Computed values

Q: What does GGA-PBEsol give for 1T-TiSe2 (P-3m1)?
A: The calculated energy gap is 0.00 eV.
As measured, TiSe2 (P-3m1) has a band gap of 0.07 eV.

Task: estimate the GFN1-xTB (tight binding) result for GaAl4P2As3 (I-4m2).
Answer: wavenumber of the lowest-lying optical phonon at the Brillouin zone centre (negative if imaginary) 55.83 cm⁻¹

Task: estimate the HSE result for AlTa3C2 MAX phase (+1.5% [1-100] uniaxial strain, lateral dimensions fixed).
Answer: density of states N(E) averaged over approximately EF ± 0.4 eV 0.135 states/eV per atom, E_strain 4.505 meV atom⁻¹ and uniaxial stress (tension positive) 7.162 GPa

Task: estimate the r²SCAN result for InLi2O2F (P-3m1).
Answer: V/N 10.1 Å³ per atom

Q: What does GGA-PBEsol give for alpha-Ti (P6_3/mmc) (strained +3% in shear between [11-20] and [1-100])?
A: The calculated energy gap is 0.00 eV.
As measured, unstrained Ti (P63/mmc) has a band gap of 0 eV (a metal, no gap).

Task: estimate the HSE result for BiNiHf (F-43m) (under biaxial strain of -3% in the (110) plane) (remark: without LO-TO splitting).
Answer: highest Γ-point phonon frequency 219 cm⁻¹

Q: What does PET-OMAD-S (machine-learned potential) give for ZrTi2N3 (P-6m2)?
A: The second-order elastic constant C44 is 111.7 GPa, the Poisson's ratio νH in the Hill approximation is 0.258, the polycrystalline longitudinal elastic wave velocity vl is 8.275 km s⁻¹, the polycrystalline transverse sound velocity is 4.725 km s⁻¹ and the θD from the mean sound velocity is 723.5 K.

Q: What does HSE give for CaNiCuSi (P-6m2) (remark: doubtful: it includes the strain energy of another functional's geometry)?
A: The E_f is -0.42 eV atom⁻¹.

Task: estimate the GGA-PBEsol result for Cr5Pt (Cmmm) (remark: doubtful).
Answer: density 10.28 g/cc, average nearest-neighbor distance ⟨dNN⟩ 2.445 Å, lattice parameter a 4.112 Å, unit-cell parameter b 12.11 Å, lattice parameter c 2.952 Å and average distance from the Cr site to the atoms in its nearest-neighbour shell 2.652 Å

Q: What does SCAN give for SnSi3CGe3 (Pmm2)?
A: The calculated energy gap is 0.31 eV.

Task: estimate the r²SCAN result for AsCl2Br (P1).
Answer: calculated energy gap 3.50 eV

Task: estimate the GGA-PBEsol result for Cs3Rb5S4 (Pm) (remark: doubtful).
Answer: hole effective mass (harmonic mean over directions) 2.482 m_0

Q: What does r²SCAN+rVV10 give for half-Heusler NiMgSb (F-43m)?
A: The E_f is -0.43 eV atom⁻¹.

Task: estimate the r²SCAN result for Ga7PAs6 (I-4m2).
Answer: average electron effective mass 0.06 m_0

Task: estimate the DD-RSH-CAM result for CuAg2PS4 (I-4).
Answer: calculated energy gap 2.75 eV

Q: What does GGA-PBEsol give for LiO (P4_2/mnm)?
A: The median energy of optical excitations is 9.285 eV.